Calculated properties

Y3Ge2 [P4/mbm], (101)-oriented surface, 5.5 Å thin film
functional: r2SCAN+SOC
density of states within about 0.2 eV of the Fermi level: 0.924 states/eV per atom

orthorhombic antiperovskite Sr3SiO, S incorporated on the O sublattice, 1 out of 8
functional: r2SCAN+D4
calculated widest gap near the Fermi level: 0.819 eV
calculated gap between filled and empty levels: 0.819 eV
measured: undoped Sr3SiO (Pnma): band gap = 0.84 eV (powder, diffuse reflectance)

MoNi2Si2 [P4/mbm], Sb incorporated on the Si sublattice, 1 out of 12
functional: PBEsol
density of states within about 0.4 eV of the Fermi level: 0.314 states/eV per atom

Y3Fe4Ga4 [I-43m], (001)-oriented surface, 7.3 Å thin film
functional: r2SCAN
net magnetic moment: 0.69 μB per atom

Ti3B2 [P4/mbm], vanadium incorporated on the Ti sublattice (12-fold site), 1 out of 18
functional: HSE06
density of states within about 0.4 eV of the Fermi level: 0.706 states/eV per atom

CaMgGe4O10 [Pmc21]
functional: r2SCAN
mean electron effective mass: 0.33 electron masses

In3Al2PSb4 [R3m], (11-20)-oriented surface, 6.6 Å thin film
functional: PBEsol+D3
remark: doubtful: it includes the strain energy of another functional's geometry
surface energy: 0.69 J/m²

tantalum(IV) sulfide (TaS2) [R-3m], Mn incorporated on the Ta sublattice, 1 out of 8
functional: r2SCAN+rVV10
density of states within about 0.4 eV of the Fermi level: 0.420 states/eV per atom
spin polarisation near the Fermi level: 10.42 %
largest spin moment on one atom: 3.898 μB

WPt2Ni [I4/mmm], (100)-oriented surface, 5.7 Å thin film
functional: LDA
work function: 5.26 eV

VTe2H [R3m], 2D sheet, 1-layer-thick film
functional: HISS
mean electron effective mass: 0.46 electron masses

Pd5Zn4Al [P4/mmm], (101) surface, 9.0 Å film
functional: r2SCAN
density of states within about 0.2 eV of the Fermi level: 0.405 states/eV per atom

Al2SiS [I-42d]
functional: r2SCAN
formation energy: -0.45 eV per atom

SrCu2As2, (100) film, about 11 Å thick (on the ordered crystal's own axes), with Ag for the outermost Cu
functional: PBEsol
density of states within about 0.2 eV of the Fermi level: 0.325 states/eV per atom

Nb5W2 [I4/mmm], (100)-oriented surface, 4.8 Å thin film
functional: HSE06
work function: 3.55 eV

Pt2GaSi [P2_1/m], neutral Ga self-interstitial, supercell size: 32 atoms
functional: r2SCAN
density of states within about 0.4 eV of the Fermi level: 0.205 states/eV per atom

BNbO4 [F-43m]
functional: vdW-DF2
calculated band gap: 4.35 eV